First-principles data

zinc-blende InP (space group F-43m), +1.5% biaxial strain in the (001) plane by RPBE -> E(ε) − E(0) 3.006 meV atom⁻¹, half-trace of the in-plane stress tensor (compression negative) 1.169 GPa
K2 Nb1 O6 Ta1 (space group P4mm, No. 99), +2% biaxial strain in the (001) plane by vdW-DF-C09 (remark: doubtful) -> V/N 13.1 Å3/atom
ZnS (space group P63mc), +1.5% uniaxial strain along [0001] by PBE -> calculated bandgap energy 2.39 eV [measured: unstrained ZnS (phase not stated): band gap 3.54 eV (298 K)]
Ca1 O6 Sn2 Sr1 (space group P4/mmm, No. 123) by SevenNet-l3i5+D3(BJ) (machine-learned potential) (remark: without LO-TO splitting) -> highest Γ-point phonon frequency 787 cm-1
Ca1 O4 S1 (space group F-43m, No. 216) by PBEsol -> V/N 25.3 Å3/atom [measured: Ca1 O4 S1 (Cmcm): volume 12.73 Å³/atom (diffraction)]
Ba1 Fe1 O3 (space group Pm-3m, No. 221), spins alternating (111) planes by PBEsol -> V/N 11.8 Å3/atom [measured: Ba1 Fe1 O3 (R3m): volume 13.08 Å³/atom (293 K, diffraction)]
Ca3InCrO6 (space group R-3c) by PBE+U -> V/N 12.7 Å3/atom
Pt1 Se1, 2D form, on the lattice of PtTe by r2SCAN+rVV10 -> vacuum work function 5.40 eV
Al2 Ga1 In1 Se6 (space group R3, No. 146), +2.25% shear strain between [0001] and [1-100] by HSE06@PBE -> calculated bandgap energy 0.97 eV
O4 Ti1 V1 (space group Pc, No. 7), +1.5% biaxial strain in the (010) plane by PBEsol -> magnetic moment 0.17 μB/atom
F1 O1 V1 (space group Pnma, No. 62) by LDA -> V/N 9.3 Å3/atom
hexagonal BN, +1.6% uniaxial strain along [1-100] by non-SCC DFTB+LJ (tight binding) -> electron effective mass 0.59 m₀
As7 Ge1 Zr4 (space group Pm, No. 6), on the lattice of Zr4GeSb7 by r2SCAN -> calculated bandgap energy 0.00 eV
FeCo9 (space group Amm2) by PET-OMat-S (machine-learned potential) -> V/N 10.8 Å3/atom
Pb1 Se2 Zn1, 2D form by LDA (remark: without LO-TO splitting) -> highest Γ-point phonon frequency 265 cm-1
Nb1 O8 Si2 Zr1 (space group P1, No. 1) by PBE -> heat of formation -2.74 eV atom⁻¹
CdMgTe2 (space group P3m1), at 1.5 GPa by PBEsol -> electron effective mass 0.12 m₀
Nb1 O3 Rb1 (space group Pm, No. 6), on the lattice of KNbO3 by HSE06@PBE (remark: doubtful: the cells may differ in a second way, such as a distortion that only some of them made, so their differences needn't come from the stated change) -> calculated minimum direct energy gap 4.160 eV
SnPbTeSe (space group P1) by WC (remark: doubtful: it includes the strain energy of another functional's geometry) -> heat of formation -0.37 eV atom⁻¹
wurtzite InAs by r2SCAN+rVV10 -> V/N 28.1 Å3/atom [measured: InAs (F-43m): volume 27.79 Å³/atom (diffraction)]
Mo1 O10 V2 W1, 2D form, +0.5% biaxial strain in its plane by PBE -> valence band maximum below the vacuum level 5.64 eV
K1 La1 O6 Ti2 (space group P4/mmm, No. 123), +3% biaxial strain in the (100) plane by LDA -> E(ε) − E(0) 24.43 meV atom⁻¹, half-trace of the in-plane stress tensor (compression negative) 10.98 GPa
Ge3 Sn2 (space group R-3m, No. 166), +0.8% biaxial strain in the (0001) plane by PET-OMat-S (machine-learned potential) -> E(ε) − E(0) 1.309 meV atom⁻¹, half-trace of the in-plane stress tensor (compression negative) 0.882 GPa
Hf2 O8 Ta1 Zr1 (space group Pmm2, No. 25), +1% biaxial strain in the (001) plane, other dimensions held by PBE -> mean nearest-neighbour distance 2.073 Å, shortest Ta–neighbor distance in the first coordination shell 2.052 Å, longest Ta–neighbour distance in the first coordination sphere 2.058 Å